Simulation summary

[DFT-LDA] Sb₂Te₃ [R3̄m]: volume per atom = 30 A^3/atom; vs measured: volume 31.97 Å³/atom (302 K, diffraction)
[PET-OMat-S (machine-learned potential)] YInN2 [P4/mmm]: volume per atom = 14 A^3/atom
[DFT-LDA] 1T-PtSe2 [P-3m1]: volume per atom = 19 A^3/atom; vs measured: volume 20.18 Å³/atom (diffraction)
[r2SCAN meta-GGA] layered hexagonal AlN [P6₃/mmc], -1.5% biaxial strain in the (10-10) plane: volume per atom = 10 A^3/atom; vs measured: unstrained AlN (P63mc): volume 10.43 Å³/atom (diffraction)
[DFT (PBE)] ε-Ag₂V₄O₁₁ [C2/m], +1.5% uniaxial strain along [001]: volume per atom = 13 A^3/atom; vs measured: unstrained Ag2V4O11 (C2/m): volume 12.13 Å³/atom (diffraction)
[DFT (PBEsol)] NaZnP [P4/nmm]: volume per atom = 18 A^3/atom
[DFT (PBE)] chalcopyrite AgGaS₂ [I4̄2d], +2% biaxial strain in the (001) plane: volume per atom = 22 A^3/atom; vs measured: unstrained AgGaS2 (I-42d): volume 21.30 Å³/atom (diffraction)
[DFT (PBE)] NaCa₂Ta₃O₁₀ [P4/mmm]: volume per atom = 14 A^3/atom
[DFT (PBE)] Zn₄S₃Se [P3m1]: volume per atom = 21 A^3/atom
[DFT (PBE)] BaCaAsI [Pmm2]: volume per atom = 47 A^3/atom
[DFT (PBE)] TaW₇ [C2/m], -1.5% biaxial strain in the (001) plane: volume per atom = 16 A^3/atom
[SCAN] InN, +1.2% biaxial strain in the (0001) plane: volume per atom = 16 A^3/atom; vs measured: unstrained InN (P63mc): volume 15.39 Å³/atom (diffraction)
[MS2] Ba₂RuNbO₆ [P4/mmm]: volume per atom = 13 A^3/atom
[PET-OMat-S (machine-learned potential)] rutile SnO₂, -1.5% biaxial strain in the (001) plane: volume per atom = 12 A^3/atom; vs measured: unstrained SnO2 (P42/mnm): volume 11.97 Å³/atom (diffraction)
[PET-MAD-S 1.6 (machine-learned potential)] Pb₂In [I4/mmm]: volume per atom = 30 A^3/atom
[DFT (PBE)] hcp Au [P6₃/mmc]: volume per atom = 18 A^3/atom; vs measured: volume 17.77 Å³/atom (diffraction)
[r2SCAN meta-GGA] LiO4I [I41/a]: volume per atom = 12 A^3/atom; vs measured: LiO4I (P21/c): volume 14.40 Å³/atom (diffraction)
[DFT (PBE)] Fe₃Pt₂Ni₅ [C2/m], +3% biaxial strain in the (001) plane: volume per atom = 13 A^3/atom
[WC] KLuS₂ [R3̄m]: volume per atom = 24 A^3/atom; vs measured: volume 24.61 Å³/atom (301 K, diffraction)
[DFT (PBE)] cubic perovskite CsCaF₃: volume per atom = 19 A^3/atom
[DFT (PBE)] Ta₂MoS₈ [Cmmm]: volume per atom = 26 A^3/atom
[PET-MAD-S 1.6 (machine-learned potential)] CuInO₂ [R3m], at 1.5 GPa: volume per atom = 13 A^3/atom; vs measured: CuInO2 (R-3m) at ambient pressure: volume 13.60 Å³/atom (diffraction)
[MACE-MPA-0 (machine-learned potential)] LiCuH₂ [R3̄m], started as C2/m: volume per atom = 9 A^3/atom
[BLYP] Pb₂HfTiO₆ [P4/mmm]: volume per atom = 14 A^3/atom
[rev-vdW-DF2] Mn₂AsP₂ [P6₃/mmc]: volume per atom = 13 A^3/atom
[MACE-MPA-0 (machine-learned potential)] Al₂SbAs [Pmn2₁]: volume per atom = 26 A^3/atom
[r2SCAN meta-GGA] BaCaTi₂O₆ [P4/mmm], -1.6% uniaxial strain along [110]: volume per atom = 12 A^3/atom
[PET-OMat-S+D3(BJ) (machine-learned potential)] Mo₄SSe₇ [Cm], -0.8% uniaxial strain along [010]: volume per atom = 19 A^3/atom
[PBE+U] Sr₂GdAs₆ [P2₁/c]: volume per atom = 27 A^3/atom
[PET-OMAD-S (machine-learned potential)] InTaO₂ [R3̄m]: volume per atom = 16 A^3/atom
[DFT (PBE)] KScTi2O6 [I-42m]: volume per atom = 11 A^3/atom
[PBEsol+SOC] TiMoN₂ [P3̄m1]: volume per atom = 10 A^3/atom